[r²SCAN] HfCuGeSi in P4/nmm, (100) surface, 11.1 Å film: mean NN distance = 2.492 Å, slab thickness between the outermost nuclei = 9.433 Å, smallest interatomic separation = 2.239 Å
[TM] D88 Ti5Si3, Pt_Si, 1 out of 12 (remark: doubtful: it includes the strain energy of another functional's geometry): ΔE_sub = 1.0 eV
[mBEEF] Ag3Cu2 in P4/mmm, (101) surface, 11.1 Å film (remark: doubtful: it includes the strain energy of another functional's geometry): surface energy = 1.0 J m⁻²
[GGA-PBEsol] Ba2AuO2I(11-20) surface in #166, 10.8 Å thin film: electron affinity = 1.9 eV
[optPBE-vdW] orthorhombic LaTiO3(100) surface, 11.2 Å thin film: workfunction = 3.0 eV
[AM05] SrO2 in #62 (remark: doubtful: it includes the strain energy of another functional's geometry): E_form = -1.9 eV/atom [measured: SrO2 (I4/mmm): formation enthalpy -633.6 kJ/mol (298 K, Kubaschewski thermochemical tables)]
[HISS] Na3FeF6 in P21/c: calculated widest band gap in the vicinity of the Fermi level = 6.571 eV, calculated E_LUMO − E_HOMO = 6.571 eV, maximum local spin moment = 4.314 Bohr magnetons
[r²SCAN] Ba3Mg4La in P4/mmm, Y substituting for La, 1 in 4: ΔE_sub = 0.1 eV
[GGA-PBEsol] ordered Ge1.75Si1.25C in #1, B_C (site 1 of 4), 1 out of 8: mean density of states in a window of roughly ±0.4 eV centred on EF = 0.148 states/eV per atom
[HSE] Ca2MgZnN in #123: E_form = -0.4 eV/atom
[HSE] SnGeS3 in P21/c: calculated minimum direct band gap = 2.357 eV, harmonic mean of the directional hole effective masses = 0.636 m_0 [measured: band gap 2.23 eV]
[GGA-PBEsol] Nb3Ni2 in I4/mmm, neutral Ni-on-Nb antisite (14-fold site), 25-atom cell, Nb-rich: energy of formation = 0.4 eV
[r2SCAN+rVV10] AuGa in #62, Pb_Ga, 1 out of 16: mean density of states in a window of roughly ±0.4 eV centred on EF = 0.271 states/eV per atom
[r2SCAN+D3(BJ)] ordered ZnTe0.25Se0.75 in #166: E_form = -0.6 eV/atom
[GGA-PBEsol] ScVO4 in #15, Ir_V, 1 out of 4 (remark: doubtful: it relaxed to a cell whose proportions differ from the given one's by over 8%): ΔE_sub = 7.2 eV
[HSE] BaCu2O2 in #141, As_O, 1 out of 12: calculated E_LUMO − E_HOMO = 1.028 eV, total spin moment per cell = 1 Bohr magnetons, maximum local spin moment = 0.232 Bohr magnetons
[mBEEF] La2IrPd(010) surface in #38, 5.9 Å thin film: mean density of states in a window of roughly ±0.2 eV centred on EF = 0.695 states/eV per atom
[PBEsol+DMFT] YFe6Si6(10-11) surface in #191, 7.4 Å thin film: largest paramagnetic-state d-shell local moment at long times = 1.778 Bohr magnetons, max. instantaneous d moment = 2.312 Bohr magnetons
[DFT-LDA] Tl3ClBr2 in Immm, (010) surface, 13.0 Å film (remark: doubtful: it includes the strain energy of another functional's geometry): surface energy = 0.2 J m⁻²
[r2SCAN+rVV10] La2Ni4P3 in #119: mean atomic volume = 16 Å³ per atom
[mTASK] Ba2SrCl6 in #71, La_Sr, 1 out of 4: total spin moment per cell = 1 Bohr magnetons, maximum local spin moment = 0.521 Bohr magnetons
[r2SCAN+D3(BJ)] CdAt2 in #166, two-dimensional structure, thickness of 3 layers: cleavage energy Ecl = 0.2 J m⁻²
[HSE06+D3(BJ)] AuAs2F12 in P-1, O substituting for F (site 5 of 6), 1 in 24 (remark: doubtful: it includes the strain energy of another functional's geometry): ΔE_sub = 1.6 eV
[HSE] Cs2CeI6 in #164: calculated Eg = 1.9 eV